compound, space group, case, functional, remark, result, lab value
La6RhCo2(11-20) slab, P-31m, thickness t = 7.0 Å, PBEsol, -, surface energy 0.9 J/m², -
Pt3Sn2(1 1 0) slab, Pnma, thickness t = 8.9 Å, HSE06, -, density of states within about 0.2 eV of the Fermi level 0.367 states/eV per atom, -
trirutile MgBi2O6, -, -, sX-LDA, -, theoretical widest gap near the Fermi level 0.948 eV; theoretical gap between filled and empty levels 0.948 eV, "band gap = 1.66 eV (trirutile, powder, UV-Vis diffuse reflectance)"
Ni5Ge, Cmme, "(110) surface, 4.0 Å film", HSE06, -, theoretical band gap 0.0 eV, -
Cu2PSe4(1 0 1) slab, I-42m, thickness t = 14.5 Å, optB86b-vdW, -, theoretical band gap 0.0 eV, -
K3WS4, I-43m, "S(W) (q = 0), supercell size: 32 atoms, reference: pure elements", r²SCAN-L, doubtful: it includes the strain energy of another functional's geometry, formation energy 2.9 eV, -
GaAl5GeBN8, Fmm2, far pair, PBEsol, doubtful, interaction energy of the pair (negative for attraction) -0.629 eV, -
In3Al3P5Sb, Pm, "Fe(Al) (site 3 of 3), 1 out of 6", PBEsol, -, substitution energy 2.1 eV, -
AgCu2, -, "(11-20) slab, ~8 Å thick ({211} of the parent cubic lattice), outermost Ag replaced by Rh", PBEsol, doubtful, density of states within about 0.2 eV of the Fermi level 0.393 states/eV per atom, -
W2SnS4Se2, -, two-dimensional (2D) nanosheet, r2SCAN, -, lattice constant a 3.343 Å; lattice constant b 17.94 Å; height between the outermost atoms 3.443 Å, -
KGa3, F222, "V(K) (q = 0) (16-fold site), cell size N_atoms = 24", PBEsol, -, mean outward shift of the defect site's first shell of neighbours -0.072 Å; largest shift of a host atom 0.316 Å, -
KAsSeO6, P312, -, revTPSS, -, theoretical widest gap near the Fermi level 3.248 eV; theoretical gap between filled and empty levels 3.248 eV, -
AgBrCl, P21/m, -, rVV10, -, lowest optical phonon at the zone centre (negative if imaginary) 29.81 cm⁻¹, -
Na3Ca3InP4, P63mc, "Tl(In), 1 out of 4", r2SCAN, -, lattice constant a 9.366 Å; lattice constant c 7.110 Å; mean distance from the doped site to its 4 nearest neighbours 2.587 Å; change in volume per atom 0.318 %, -
BaLaRu2Ge2, P4mm, "Ag(Ru), 1 out of 8", PBEsol, -, substitution energy 0.9 eV, -
SrPd4Si2(0 0 1) slab, P42/mnm, thickness t = 9.4 Å, HSE12s, doubtful, density of states within about 0.2 eV of the Fermi level 0.544 states/eV per atom, -